Calculated properties

We ran WC on CuAlC2O6 (R-3) (under biaxial strain of -0.75% in the (0001) plane) and found that its calculated smallest direct gap is 1.332 eV.

When hexagonal BN (P63/mmc symmetry prior to optimization) is calculated with rev-vdW-DF2, the calculated smallest direct gap is 3.521 eV. Measurements on BN (hexagonal (layered), P63/mmc) find a smallest direct gap of 6.42 eV (film, 300 K, photocurrent excitation spectroscopy).

When Bi4Se3Te3 (C2) is calculated with GLLB-SC, the calculated smallest direct gap is 1.103 eV.

We ran PBE on Ga2S3 (R-3c) and found that its calculated smallest direct gap is 0.443 eV. Experimentally, Ga2S3 (monoclinic, Cc) has a band gap of 3.05 eV (single crystal, 300 K, thermoreflectance).

When Al5P3As2 (R3m) is calculated with HSEsol, the calculated smallest direct gap is 2.989 eV.

We ran PBE on ZrSiC2 (P63mc) and found that its calculated smallest direct gap is 0.917 eV.

We ran r²SCAN+rVV10 on In3AlN4 (Cm) and found that its calculated smallest direct gap is 0.748 eV.

We ran PBE0@PBE on Cd3ZnSSe3 (Pm) and found that its calculated smallest direct gap is 2.236 eV.